PBEsol predicts that PbFeTeO6 [P-31m, no. 162] has a magnetic moment of 0.25 μB per atom.

HSE06+BSE predicts that tribarium tungstate [Fm-3m, no. 225] (pressure: 5 GPa) has a ground-state direct-exciton binding energy of 0.892 eV, a lowest bright exciton energy of 3.532 eV and an index of refraction at 589 nm (excitons included) of 2.156.

PBEsol predicts that Ca3MgGe4O12 [Pm] has a calculated direct gap Eg,dir of 2.618 eV.

LDA predicts that C4H6N2O4 [P-1, no. 2] (pressure: 1 GPa) has a calculated energy band gap of 2.97 eV.

PET-OMat-S (machine-learned potential) gives NiFe2B [Pnma, no. 62] (shear strain of +3% between the [001] and [100] directions) an E_strained − E_unstrained of 2.625 meV per atom and a shearing stress (τ) of 2.890 GPa.

rigid-ion Morse (force field) gives NiMg2O3 [P-3m1, no. 164] a GH of 105.6 GPa, a Young's modulus E in the Hill approximation of 264.1 GPa, a stiffness matrix element C11 of 319.0 GPa, a stiffness matrix element C12 of 106.3 GPa, a stiffness matrix element C13 of 103.6 GPa and a stiffness matrix element C33 of 321.4 GPa.

PET-OMat-S (machine-learned potential) predicts that Al3Ga4Sb4As3 [Imm2, no. 44] (remark: without LO-TO splitting) has a highest phonon wavenumber at q = 0 (without LO–TO splitting) of 345 cm^-1.

r2SCAN gives Zr27O49 [P3m1, no. 156] (-0.8% equibiaxial strain in (11-20)) an atomic volume of 11.5 Å³ per atom.

r2SCAN predicts that Gd3ZnO [R-3m, no. 166] has an atomic volume of 21.7 Å³ per atom.

HSE06 predicts that CaBaO2 [P4/mmm, no. 123] has a calculated direct gap Eg,dir of 3.527 eV, a GH of 49.32 GPa, a Young's modulus E in the Hill approximation of 124.8 GPa, a stiffness matrix element C11 of 152.0 GPa, a stiffness matrix element C12 of 57.00 GPa and a stiffness matrix element C13 of 54.53 GPa.

r²SCAN+D3(BJ) predicts that titanium aluminum carbide 312 [P63/mmc, no. 194] (shear strain of +4.5% between the [1-100] and [0001] directions) has a density of states within about 0.4 eV of the Fermi energy of 0.296 states/eV per atom, an E_strained − E_unstrained of 10.55 meV per atom and a shearing stress (τ) of 5.965 GPa.

r2SCAN gives BeCdPb2As4 [I-4] (-3.6% uniaxial strain along [110], other dimensions held) a density of states within about 0.2 eV of the Fermi energy of 0.053 states/eV per atom, an E_strained − E_unstrained of 11.26 meV per atom and a σ (uniaxial, tension positive) of -3.799 GPa.

PBEsol predicts that InNbO4 [P2/c] (+1% uniaxial strain along [010]) has a strong-absorption edge at α = 10 × 10⁴ cm⁻¹ of 3.704 eV, an optical reflectance for 589 nm light of 18.38 %, a refractive index n (λ = 589 nm) of 2.501, a k (589 nm) of 0.000, a refractive index n (λ = 193 nm) of 1.827 and a k (193 nm) of 1.253.

PBEsol gives L10 PtFe [P4/mmm] (remark: not the ground state) an atomic volume of 13.4 Å³ per atom. In experiments on PtFe (P4/mmm), the volume is 13.70 Å³/atom (diffraction).

r²SCAN+D3(BJ) gives InPO [C2/m] (remark: doubtful) a hole effective mass mh* harmonically averaged over directions of 0.592 mₑ.

PET-OMAD-S (machine-learned potential) predicts that Al4ZnSb4Te [R3m, no. 160] has a GH of 27.94 GPa, a Young's modulus E in the Hill approximation of 69.93 GPa, a stiffness matrix element C11 of 89.05 GPa, a stiffness matrix element C12 of 28.23 GPa, a stiffness matrix element C13 of 22.62 GPa and a stiffness matrix element C33 of 96.92 GPa.

HSE06 gives Cd6Be2Se5Te3 [P3m1] a calculated energy band gap of 0.94 eV.

PET-OMat-S (machine-learned potential) predicts that Ni2CoMn [C2/m, no. 12] has a ΔEf of 0.01 eV atom⁻¹.

PET-MAD-S 1.6 (machine-learned potential) gives Pd3TeSSe4 [P3m1, no. 156] (remark: doubtful: it includes the strain energy of another functional's geometry) a ΔEf of -0.29 eV atom⁻¹.

r²SCAN+D3(BJ) gives BiSb5Te9 [P3m1, no. 156] (lattice fixed to that of InSb5Te9) a ⟨dNN⟩ of 3.031 Å and a mean bond length between the Bi site and its 6 nearest neighbours of 3.134 Å.

MS0 predicts that PuIn3 [P4/mmm] (remark: not the ground state) has a density of states within about 0.4 eV of the Fermi energy of 1.956 states/eV per atom and a highest spin moment of any atom of 5.336 μ_B.

PBEsol predicts that Mo8V3Ti [P-4m2, no. 115] has an atomic volume of 15.9 Å³ per atom.

PBEsol gives iron vanadate [C2/m, no. 12] (remark: not the ground state; doubtful) a minimum optical phonon frequency ω_min at the Γ point (imaginary modes negative) of 114.2 cm^-1.

HSE06 predicts that LiFeSn2O6 [R3] (spins 120° spiral) has a magnetic moment of 0.00 μB per atom.

LDA gives Fe8PtPdCo2 [C2/m, no. 12] (remark: doubtful: it includes the strain energy of another functional's geometry) a ΔEf of 0.08 eV atom⁻¹.

PET-MAD-S 1.6 (machine-learned potential) gives Ga4CdSb4Se [R3m, no. 160] (+0.8% equibiaxial strain in (0001)) an E_strained − E_unstrained of 1.177 meV per atom and a direction-averaged in-plane stress σip (positive for tension) of 0.800 GPa.

PET-MAD-S 1.6 (machine-learned potential) predicts that Sn3Rh5 [Cmmm, no. 65] (-3.6% equibiaxial strain in (001)) has an E_strained − E_unstrained of 30.16 meV per atom and a direction-averaged in-plane stress σip (positive for tension) of -9.046 GPa.

AM05 gives AgCl3 [R-3m, no. 166] an atomic volume of 26.3 Å³ per atom.

r2SCAN gives Au6Sn5 [C2/c] an atomic volume of 22.6 Å³ per atom.

PET-OMAD-S (machine-learned potential) predicts that W2Si3 [C2/m] has an atomic volume of 15.0 Å³ per atom.

mBEEF gives BaGe5 [P6/mmm, no. 191] (remark: doubtful: it includes the strain energy of another functional's geometry) a ΔEf of -0.15 eV atom⁻¹.

rev-vdW-DF2 predicts that Sn3MoSe8 [P-3m1, no. 164] has a ρ of 6.066 g cm⁻³, a ⟨dNN⟩ of 2.692 Å, a lattice parameter a of 3.751 Å, a unit-cell edge length c of 24.35 Å and a mean bond length between the Mo site and its 6 nearest neighbours of 2.624 Å.